Simulation summary

- layered lithium chromium oxide, +0.8% uniaxial strain along [0001]: PBEsol (remark: not the ground state; doubtful) hole effective mass mh* harmonically averaged over directions 3.642 m₀
- Li3AuS2 [#155]: HSE06 calculated lowest direct bandgap 4.126 eV
- body-centered cubic molybdenum, -2.4% uniaxial strain along [001]: SG4 calculated bandgap 0.00 eV; vs measured: unstrained Mo (Im-3m): band gap 0 eV (a metal, no gap)
- ordered K0.5Na0.5TaO3 [#38]: PBEsol formation enthalpy -2.74 eV per atom
- RbAlP [#12], on the lattice of RbInP: MN12-SX calculated bandgap 1.42 eV
- ordered Hf0.2Ti0.8S2 [#164], -3% biaxial strain in the (0001) plane: HSE06+D3(BJ) (remark: doubtful) calculated lowest direct bandgap 1.141 eV
- Pb5HgSeTe5 [#156]: PET-OMAD-S (machine-learned potential) lowest Γ-point phonon frequency excluding acoustic modes (imaginary reported as negative) 19.33 1/cm
- Hg2ZnSb2 [#156], -1% biaxial strain in the (0001) plane: r2SCAN V/N 25.9 Å3/atom
- Mg3Cd4Se7 [#160], on the lattice of Mg3Zn4Se7: HSE06 calculated lowest direct bandgap 2.145 eV, hole effective mass mh* harmonically averaged over directions 0.426 m₀
- SrV10O15 [#64], +3% uniaxial strain along [010]: PBEsol maximum local spin moment 1.175 μB, total energy per atom referenced to zero strain 6.035 meV atom⁻¹, uniaxial stress (tension positive) 5.769 GPa
- PtCu6In [#187], at 10 GPa: BEEF-vdW DOS within ~0.2 eV of EF 0.334 states/eV per atom
- Ir2CuAl4 [#166], +1.5% biaxial strain in the (0001) plane, other dimensions held: PET-OMAD-S (machine-learned potential) total energy per atom referenced to zero strain 7.757 meV atom⁻¹, half-trace of the in-plane stress tensor (compression negative) 5.558 GPa
- ordered LiTaSe0.5Te1.5 [#156]: HSE06 V/N 21.1 Å3/atom
- lead hafnate [#99]: HSE06 calculated bandgap 3.21 eV; vs measured: PbHfO3 (perovskite, Pbam): band gap 3.4 eV (optical measurement)
- Cu2CdGeTe4 [I-42m], +2.4% biaxial strain in the (001) plane: r2SCAN a-axis length 6.332 angstrom, lattice parameter c 11.64 angstrom, theoretical density 5.854 g/cm3, mean nearest-neighbour (NN) spacing 2.633 angstrom, minimum distance from Cu to its nearest neighbors 2.591 angstrom, longest Cu–neighbour distance in the first coordination sphere 2.591 angstrom; vs measured: unstrained Cu2CdGeTe4 (stannite, I-42m): density 6.12 g/cm³ (300 K, X-ray); unstrained Cu2CdGeTe4 (tetragonal, I-42m): a = 6.114 Å (XRD)
- Ti2NbSb [#40], -2.25% biaxial strain in the (001) plane, other dimensions held: WC DOS within ~0.2 eV of EF 1.315 states/eV per atom